Task: estimate the r2SCAN result for tetragonal Mg$_{2}$CdZnO$_{4}$ in P4/mmm.
Answer: a 4.392 Å and unit-cell edge length c 8.754 Å

Task: estimate the PET-MAD-S 1.6 (machine-learned potential) result for MgIn2Po4 in I-42m.
Answer: incompressibility 22 GPa

Q: What does r2SCAN give for MoPt2SiGe2 in Pmc21?
A: The electronic density of states near the Fermi level (within about 0.4 eV) is 0.229 states/eV per atom.

Q: What does r2SCAN give for the tetragonal Hf$_{5}$Co$_{4}$Pd(110) surface in P4/mmm (8.8 Å slab)?
A: The average nearest-neighbor distance is 2.633 Å, the film thickness measured between the outermost atomic centers is 6.963 Å and the minimum interatomic distance is 2.497 Å.

Task: estimate the HISS result for the (010) surface of CsAuS in Cmcm (8.4 Å film) (remark: doubtful: differences from other cells or methods may come from unequal k-meshes, smearings or other settings).
Answer: electron affinity χ 1.91 eV

Task: estimate the PBEsol result for Sr$_\text{Tb}$ in rhombohedral KTbS$_{2}$ in R$\bar{3}$m (1 out of 7).
Answer: net spin magnetisation per cell 37 μB and largest atomic spin magnetic moment 5.941 μB

Task: estimate the PET-MAD-S 1.6 (machine-learned potential) result for As substituting for Si (next to 8 Mo and 2 P) in Mo10Si5P in I422 (1 in 15).
Answer: substitution energy E$_{sub}$ 1.34 eV

Task: estimate the PET-OMat-S (machine-learned potential) result for Zn substituting for Ga in Nb4InGaB2 in P-6m2 (1 in 4).
Answer: substitution energy E$_{sub}$ 0.89 eV

Task: estimate the r2SCAN result for orthorhombic Ga$_{3}$BP$_{4}$ in Pmm2.
Answer: E$_{f}$ -0.38 eV atom⁻¹

Q: What does r2SCAN give for neutral P$_\text{Br}$ in tetragonal Zn$_{2}$PBr in I$\bar{4}$2d (supercell of 32 atoms) (remark: doubtful: the moment doesn't fit the electron count, so bands are partly filled on this k-mesh)?
A: The computed largest energy gap near the Fermi level is 2.068 eV and the computed gap between the highest occupied and lowest unoccupied levels is 0.000 eV.

Task: estimate the PET-OMat-S (machine-learned potential) result for orthorhombic perovskite NaCoF$_{3}$ (remark: not the ground state).
Answer: cell volume per atom 12.2 Å3/atom
As measured, NaCoF3 (Pnma) has a volume of 11.83 Å³/atom (293 K, diffraction).

Q: What does HSE06 give for a neutral O vacancy (site 3 of 3) in HfZr3O8 in C222 (36-atom cell)?
A: The computed largest energy gap near the Fermi level is 3.686 eV and the computed gap between the highest occupied and lowest unoccupied levels is 1.939 eV.

Task: estimate the PBEsol result for Ti$_\text{Sc}$ in rhombohedral K$_{3}$ScCl$_{6}$ in R$\bar{3}$ (1 out of 4).
Answer: net spin magnetisation per cell 1 μB and largest atomic spin magnetic moment 0.827 μB

Task: estimate the r2SCAN result for the (101) surface of MgV2Rh3 in P4/mmm (10.9 Å film).
Answer: surface formation energy 2.06 J/m^2

Task: estimate the r2SCAN result for Mo2Al2B7C in Fmm2 (far pair).
Answer: closest separation of the C atom pair 3.626 Å

Task: estimate the HSE12s result for the trigonal TlPtAsO$_{6}$(11$\bar{2}$0) surface in P312 (10.2 Å slab) (remark: doubtful: it includes the strain energy of another functional's geometry).
Answer: surface formation energy 1.54 J/m^2

Task: estimate the LDA result for tetragonal SrYCr$_{2}$O$_{8}$ in I$\bar{4}$m2.
Answer: electronic density of states near the Fermi level (within about 0.4 eV) 0.504 states/eV per atom, spin polarisation of the electronic states near the Fermi level 37.71 % and largest atomic spin magnetic moment 0.313 μB

Q: What does HSE06 give for Ba2CN2Br2 in C2/m?
A: The E$_{f}$ is -1.58 eV atom⁻¹.

Task: estimate the r2SCAN result for the rhombohedral Ti$_{4}$TaRu$_{3}$Cu$_{2}$(11$\bar{2}$0) surface in R3m (4.3 Å slab).
Answer: average nearest-neighbor distance 2.488 Å, film thickness measured between the outermost atomic centers 2.304 Å and minimum interatomic distance 2.445 Å

Task: estimate the PBEsol+SOC result for the (100) surface of Rb2CrCl4 in I4/mmm (5.0 Å film) (remark: doubtful: it includes the strain energy of another functional's geometry).
Answer: surface formation energy 0.19 J/m^2

Task: estimate the HSE06 result for trigonal CsRbZn$_{2}$P$_{2}$ in P$\bar{3}$m1.
Answer: a 4.121 Å, unit-cell edge length c 11.28 Å, ρ 4.114 g/cc, average nearest-neighbor distance 2.816 Å and minimum interatomic distance 2.379 Å

Task: estimate the PET-MAD-S 1.6 (machine-learned potential) result for Ba4PbAt4 in C2/m.
Answer: cell volume per atom 52.7 Å3/atom

Task: estimate the PBEsol result for the trigonal WMoRu$_{6}$(10$\bar{1}$1) surface in P$\bar{3}$m1 (8.3 Å slab).
Answer: workfunction 4.88 eV

Q: What does r2SCAN give for F$_\text{O}$ in cubic K$_{2}$Pb$_{2}$O$_{3}$ in I2$_{1}$3 (1 out of 12)?
A: The a is 8.448 Å, the mean distance between the dopant and its 2 nearest neighbours is 2.538 Å and the atomic volume change ΔΩ/Ω$_{0}$ is -0.080 %.

Q: What does TM give for RuAl2 in Fddd?
A: The cell volume per atom is 13.7 Å3/atom.

Task: estimate the r²SCAN+D3(BJ)-ATM result for Zr$_\text{Ta}$ (6-fold site) in rhombohedral Ta$_{3}$C$_{2}$ in R$\bar{3}$m (1 out of 21).
Answer: electronic density of states near the Fermi level (within about 0.4 eV) 0.298 states/eV per atom

Task: estimate the PBEsol result for orthorhombic Li$_{12}$Bi$_{3}$Sb in Imm2.
Answer: E$_{f}$ -0.57 eV atom⁻¹

Task: estimate the r2SCAN result for orthorhombic Ba$_{2}$SrAu$_{3}$In$_{9}$ in Fmm2.
Answer: electronic density of states near the Fermi level (within about 0.4 eV) 0.394 states/eV per atom and BaAuIn$_{3}$–SrAuIn$_{3}$ mixing energy (I4mm endmembers as reference) 2.066 meV atom⁻¹

Q: What does r2SCAN give for Ta substituting for W in Ba2La2ZnW2O12 in R-3 (1 in 4)?
A: The computed largest energy gap near the Fermi level is 3.485 eV and the computed gap between the highest occupied and lowest unoccupied levels is 0.000 eV.
In the lab, undoped Ba2La2ZnW2O12 (R-3) shows a band gap of 3.75 eV (powder, diffuse reflectance).

Task: estimate the r2SCAN result for the (100) surface of Y3IrO in Cmcm (5.5 Å film).
Answer: average nearest-neighbor distance 2.473 Å, film thickness measured between the outermost atomic centers 3.763 Å and minimum interatomic distance 2.279 Å

Q: What does r2SCAN give for a thin film exposing the (10$\bar{1}$0) face of Rb$_{2}$AgRhCl$_{6}$ (ca. 12 Å thick, in the ordered crystal's own setting, outermost Rb sites occupied by Cs)?
A: The electron affinity χ is 3.20 eV.

Task: estimate the r2SCAN result for Ag substituting for Au in YNiAu in P21/c (1 in 8).
Answer: electronic density of states near the Fermi level (within about 0.4 eV) 0.629 states/eV per atom